Simulation summary

the Bi₃ClS₄ (0001) surface (space group R3m, #160) was studied in r2SCAN, where its surface energy σ equals 0.03 J/m².

Within r²SCAN+U, Cu₂LaO₄ (space group Pmmm, #47) is found to have a maximum magnetic moment on an individual atom of 0.64 μB, a Js of 0.00 T and an E(lowest non-FM order) − E(FM) of -4 meV per magnetic atom.

Within Boltzmann equation in r²SCAN+rVV10, GaAl4As5 (space group R3m) (temperature: 300) is found to have an average lattice thermal conductivity at 300 K (r2SCAN+rVV10) of 45.3 W/(m·K), a minimum over directions of the lattice thermal conductivity κl at 300 K from r2SCAN Boltzmann transport of 29.29 W/(m·K), a ratio of maximum to minimum directional lattice thermal conductivity at 300 K from the Boltzmann transport equation with the r2SCAN functional of 1.82, a ⟨Γ/ω⟩ (phonon BTE, r2SCAN, 300 K) of 0.29 % and a fractional contribution of intermode tunnelling to κph at T = 300 K from the phonon Boltzmann equation in r2SCAN of 0.14 %.

CdCu₂O₄ (space group I4₁/a, #88) (temperature: 900, bands: hse06, carriers: electrons, doping: 19) was studied in phonons at Γ and the response to a field (r²SCAN), where its static permittivity entered in the AMSET transport calculation equals 13.6 and its effective PO phonon energy ħω_PO equals 34 meV.

The (21-32) surface of TlIn2I3 (space group P-3m1) was studied in r²SCAN+rVV10, where its surface energy σ equals 0.23 J/m².

Within r²SCAN+rVV10, HfBeB (space group P-6m2) is found to have an elastic shear modulus of 179 GPa and a modulus of elasticity in tension of 408 GPa.

Cs₄O₄Sn (space group P4̄2₁c, #114) was studied in r2SCAN, where its cell volume per atom equals 26.5 Å³ per atom. When Cs4O4Sn (P21/c) is measured, the volume is 25.88 Å³/atom (diffraction).

F₈H₂Mn₅ (space group C2/m, #12) was studied in r²SCAN+U, where its K0 equals 69 GPa.

B₄Li₅ (space group P3̄m1, #164) was studied in r2SCAN, where its cell volume per atom equals 12.7 Å³ per atom.

Lu2Ge3O9 (space group P213) was studied in r²SCANh, where its calculated minimum vertical gap between the valence and conduction bands equals 5.57 eV, its ρ equals 5.57 g/cm^3 and its E_hull (compound itself excluded from the hull) equals 74 meV atom⁻¹.

Within r2SCAN, CaGa2O4 (space group Pna21) is found to have a K0 of 88 GPa.

Within r2SCAN, BaO₆RbTaTi (space group Cmc2₁, #36) is found to have a cell volume per atom of 13.7 Å³ per atom.

Within PBEsol, the Cl₃Cu₅S₂ (101) surface (space group C2, #5) is found to have a surface energy σ of 0.20 J/m².

IrRhV₂ (space group Amm2, #38) was studied in r2SCAN, where its cell volume per atom equals 13.5 Å³ per atom.

Within r²SCAN+rVV10, Ge₃Te₄ (space group R3̄m, #166) is found to have an elastic shear modulus of 8 GPa and a modulus of elasticity in tension of 24 GPa.

Bi₃Sn (space group Im3̄m, #229) was studied in r²SCAN+rVV10, where its cell volume per atom equals 32.4 Å³ per atom.